Calculated properties

At the r2SCAN level, tetragonal Cu2La3 (No. 139) shows a largest site-resolved magnetic moment of 0.15 μ_B, a magnetization of 0.06 T, a magnitude of the spin polarisation of the Fermi-level density of states of 4 % and an energy advantage of parallel spin alignment over the best alternative arrangement of 13 meV per magnetic atom.

At the r2SCAN level, a brownmillerite-type AlCa2MnO5(010) slab shows an adsorption energy of the undissociated H2 molecule with the r²SCAN meta-GGA of -0.16 eV.

According to a hydrogen-like model (on r2SCAN+rVV10's band mass), Sn_In in rhombohedral CdInPS (No. 160) (remark: a hydrogen-like estimate) has a depth of the defect donor level from the conduction band edge (HSE06 hybrid functional) of 0.01 eV and a HSE06 ionization energy of the deepest defect level, measured from the nearer band edge of 0.01 eV.

At the r2SCAN+rVV10 level, rhombohedral ILa4Pt2 (No. 166) shows an atomic volume of 33.5 A^3/atom.

According to r2SCAN, orthorhombic Ca3P2Rh2 (No. 57) has an incompressibility of 81 GPa.

At the r2SCAN level, CdP2 (Pna21) shows an atomic volume of 23.3 A^3/atom. As measured, it has a volume of 23.07 Å³/atom (diffraction).

According to r2SCAN, monoclinic CaCrLaO6Ti (No. 7) has a net magnetic moment μ of 0.00 μB/atom.

At the HSE06 level, orthorhombic O4SnTi (No. 65) shows a HSE06 Fermi surface complexity factor for electrons of 0.9, a HSE06 conduction-band effective mass in the light-mass direction of 0.61 m_e, a HSE06 electron effective mass along the heaviest direction of 0.80 m_e, a minimum same-k energy spacing from the lowest conduction band to the next near the conduction band minimum in HSE06 of 1.17 eV, an assured HSE06 conduction-band complexity factor of 0.9 and an assured electron density-of-states effective mass (HSE06) of 0.67 m_e.

At the HSE06+D3 level, orthorhombic I3LiZn (No. 36) shows a ΔHf of -0.95 eV atom⁻¹.

According to HSEsol, KTiTaO5 (Pnma) has an atomic volume of 13.8 A^3/atom.

According to r2SCAN, monoclinic CuTe4V2 (No. 6) has a computed Eg of 0.00 eV.

According to r2SCAN, the (201) surface of Cu5Au4Al (P-1) has a surface energy of 1.14 J/m2.

At the r2SCAN level, columbite FeNb2O6 shows a crystallographic density Dx of 5.47 g/cm3, a ΔE vs. competing phases of -19 meV/atom and a cohesive energy Ec of 6.43 eV atom⁻¹.

According to r2SCAN, rhombohedral Co7Mo6 (No. 166) (remark: the magnetic order is undecided) has a net magnetic moment μ of 0.89 μB/atom.

According to r2SCANh, monoclinic NTe3Y3 (No. 14) has an atomic volume of 28.5 A^3/atom.

According to r2SCAN+rVV10, a tetragonal As4CdGa2Sn(102) slab (No. 121) has a surface energy of 0.74 J/m2.